| compound | space group | method | result | experimental value |
|---|---|---|---|---|
| Tl₂AlSe₂Br | I-4m2, #119 | r2SCAN+rVV10 | energy of formation -0.9 eV/atom | - |
| SrHF | P42/mmc | DFT (r2SCAN) | electronic permittivity by r2SCAN 2.65 | - |
| Si: silicon with 2 Si removed, in charge state −1, structure a40d67 | - | Our DFT code (PBEsol) | energy from the start -1.29 eV | - |
| PaSi | Cmcm, #63 | DFT (r2SCAN) | net moment 0.0 μB/atom | - |
| GaAs:Be (N_Be = 10^16.95 cm⁻³, T_growth = 900 °C, anion share = 0.4) | - | VASP (PBEsol with hybrid band edges) | log10 of the holes per cm³ 16.93; log10 of the compensating charge per cm³ 14.17; log10 of the solubility per cm³ 20.05; supersaturation -1.39 eV | - |
| LiY₂Ru | Amm2, #38 | r2SCAN+rVV10 | computed band gap 0.0 eV | - |
| Ca3Ga2N4 | C2/c | DFT (r2SCAN) | computed band gap 2.6 eV | - |
| HCC–Si(NH)–O–Si–CH3 dimers at −1% strain | - | DFT (PBE) | strain and crowding energy 1.26 eV per dimer; ionisation energy 3.45 eV | - |
| YBi₂O₄I | P4/mmm, #123 | HSE06+D3 | volume 18 Å³/atom | volume 18.14 Å³/atom (diffraction) |
| Ca₂BiI | R-3m, #166 | an optimally tuned hybrid (PBE-based) | tuned share of exact exchange at short range 32.5 %; spread of the Wannier function that it's tuned on 5.20 Å² | - |
| D023 Pd₃Tl | - | DFT (r2SCAN) | density 13.16 g/cm³; energy above competing phases -30 meV/atom; cohesive energy 3.84 eV/atom; states at Fermi level 0.20 per eV per atom | - |
| Ca₃Zr₂Ta₂N₈ | C2, #5 | hybrid DFT (HSE06) | computed band gap 2.1 eV | - |